DFT results

Formula & Symmetry & System & observed & Method & Remark & Result \\
\hline
fluorite-type NiSi2 & - & uniaxially strained by -2.25% along [110], zero transverse strain & - & GFN1-xTB (tight binding) & without LO-TO splitting & highest Γ-point phonon frequency 223 cm⁻¹ \\
monoclinic Co5Ru & No. 10 & -1% axial strain in the [010] direction & - & SevenNet-0 (machine-learned potential) & - & average volume per atom 11 Å³ per atom \\
cubic BiCl6Cs2Cu & No. 225 & at 4 gigapascals & - & PET-OMAD-S (machine-learned potential) & - & average volume per atom 25 Å³ per atom \\
In2PCl & R-3m & - & - & PBEsol & - & lattice parameter a 4.049 angstrom; lattice parameter c 20.33 angstrom; volumetric mass density 5.110 g/cm^3; mean nearest-neighbor separation 2.811 angstrom \\
trigonal CGaSiTa & No. 156 & at 1.5 gigapascals & - & PBE+rVV10L & - & theoretical VBM–CBM gap 0.0 eV \\
ferroelectric LiO3Ta & No. 161 & - & band gap = 4.7 eV & PBE0@PBE & - & theoretical VBM–CBM gap 6.3 eV \\
trigonal Se4Sn3Te2 & No. 164 & +2% (0001) biaxial strain & - & PBEsol+D3(BJ) & doubtful: the k-mesh, or the interpolation on it, may be too coarse & density of states within about 0.2 eV of the Fermi energy 0.326 states/eV per atom \\
rhombohedral Cd3Mg4O7 & No. 166 & - & - & r²SCAN & - & hole effective mass (harmonic mean over directions) 1.217 m_0 \\
In4SbP3 & P-43m & - & - & r2SCAN+D3(BJ)-ATM & - & lowest optical phonon frequency at Γ (imaginary shown as negative) 56.32 cm⁻¹ \\
CdMnTa2O7 & Ima2 & - & - & PBE+U & - & lattice parameter a 7.408 angstrom; cell length b 10.45 angstrom; lattice parameter c 7.409 angstrom \\
monoclinic In3Mg3Si2 & No. 6 & -2.4% (001) biaxial strain & - & PET-MAD-S 1.6 (machine-learned potential) & - & average volume per atom 22 Å³ per atom \\
trigonal Mo2Se3Te & No. 156 & uniaxially strained by +1% along [11-20], zero transverse strain & Mo2Se3Te (alloy, P63/mmc): optical gap = 1.42 eV (1 layer, photoluminescence peak) & TASK & - & theoretical direct gap E_g,dir 1.095 eV \\
orthorhombic HfSi2Ti & No. 26 & +1.5% (001) biaxial strain & - & PBE & - & longest Ti bond length in the first coordination shell 2.804 angstrom; ε_⊥ (normal to the (001) plane) -1.259 % \\
monoclinic Cd3S5SeZn3 & No. 8 & - & - & PBEsol & - & hole effective mass (harmonic mean over directions) 0.325 m_0 \\
trigonal SSeZn2 & No. 156 & +1% (0001) biaxial strain & - & Stillinger-Weber (force field) & - & average volume per atom 22 Å³ per atom \\
In3Ga2AlAs6 & C2 & - & - & r2SCAN+D3(BJ) & - & electron effective mass 0.05 m_0 \\
CaSrHg2 & Fm-3m & - & - & PET-OMAD-S (machine-learned potential) & - & average volume per atom 28 Å³ per atom \\
NaLiTa2O6 & R32 & +3% uniaxial strain along [1-100] & - & PET-OMat-S (machine-learned potential) & - & average volume per atom 12 Å³ per atom \\
K2As2SnS6 & P-3 & +1.5% uniaxial strain along [11-20] & unstrained K2As2SnS6 (P-3): a = 6.717, c = 7.204 Å (293 K, diffraction); unstrained K2As2SnS6 (phase not stated): density = 3.18 g/cm³ (calculated from X-ray cell) & PBEsol & - & lattice parameter c 7.202 angstrom; volumetric mass density 3.209 g/cm^3; mean nearest-neighbor separation 2.467 angstrom; shortest S–X distance (X in the first shell) 2.276 angstrom; longest S bond length in the first coordination shell 2.579 angstrom; average lateral strain -0.450 % \\
K2CuPCl6 & Fm-3m & - & - & PBEsol & - & polycrystalline P-wave velocity 4.731 km/s; S-wave velocity of the polycrystalline material 2.420 km/s; θ_D from elastic constants 284.7 K \\
monoclinic Cd5SSe5Zn & No. 6 & +3.6% axial strain in the [010] direction & - & HSE06@PBE & - & theoretical direct gap E_g,dir 1.256 eV \\
dolomite-type B2BaO6Ti & - & - & volume = 11.92 Å³/atom (diffraction) & PBEsol & - & average volume per atom 12 Å³ per atom \\
rhombohedral Bi2CaO6Sn & No. 148 & - & - & r²SCAN & - & theoretical VBM–CBM gap 3.1 eV \\
orthorhombic O6Pb2TiZr & No. 25 & - & - & PBE & - & lattice parameter a 4.034 angstrom; cell length b 7.987 angstrom; lattice parameter c 4.452 angstrom; volumetric mass density 7.519 g/cm^3; mean nearest-neighbor separation 2.044 angstrom \\